DFT results

compound & symmetry & system & functional & remark & result & observed \\
\hline
HfO2: the (−111) surface of monoclinic HfO2 with 2 F and 2 H added, and 1 O removed, structure fc70f2 & - & - & DFT (r2SCAN) & - & energy difference ΔE with respect to the starting configuration -3.25 eV & - \\
In2O3 (indium oxide) & #60 & - & DFT (r2SCAN) & - & calculated smallest direct band-gap energy Eg,dir 1.58 eV & In2O3 (Ia-3): optical gap 3.7 eV (roughly, the onset of strong absorption, above a weak onset, at an unstated temperature) \\
silicon (111) surface strained by −2.3% with hydrogen on two-thirds of its sites and iodine on the rest & - & - & DFT-PBEsol & counted from the hydrogen-terminated face & surface stress change 0.0922 N/m & - \\
RaSrO2 & Fd-3m & - & DFT (r2SCAN) & - & magnetic moment per atom 0.00 μ_B/atom & - \\
UFe2Si2 (uranium iron silicide) & #139 & (103) facet & RPBE & relaxed again to a c axis 6% shorter than its try's & ΔE_ads(CO) at the RPBE level -0.65 eV & - \\
Heusler SnVCo2 & - & - & DFT (r2SCAN) & - & magnetic moment per atom 0.75 μ_B/atom & saturation moment per atom 0.3 μB (L2_1) \\
ThHf3Sb (thorium hafnium antimonide) & #63 & - & r²SCAN+rVV10 & - & magnetic moment per atom 0.00 μ_B/atom & - \\
defect chalcopyrite Ga2ZnS4 & #82 & - & DFT (r2SCAN) & - & calculated band-gap energy 2.93 eV & - \\
lithium-doped ZnTe with a dopant concentration of 10^16.8 cm⁻³, grown at 600 °C and anion share 0.98 & - & - & r²SCAN & - & log₁₀(p/cm⁻³) 18.35; supersaturation expressed as a chemical potential difference -0.854 eV & - \\
matlockite-type PbBrF & - & - & DFT (r2SCAN) & - & magnetic moment per atom 0.00 μ_B/atom & - \\
Ag3RhCl6 (silver rhodium chloride) & #146 & start: r²SCAN & G₀W₀@r²SCAN & - & min. Eg^dir (G0W0, r2SCAN start) 3.12 eV; r2SCAN-based G0W0 direct–fundamental gap difference 0.06 eV & - \\
rock-salt PbSe & Fm-3m & - & r²SCAN+rVV10 & - & E_f -0.67 eV per atom & formation enthalpy -100 kJ/mol, or -0.5182 eV/atom (cubic, 298 K) \\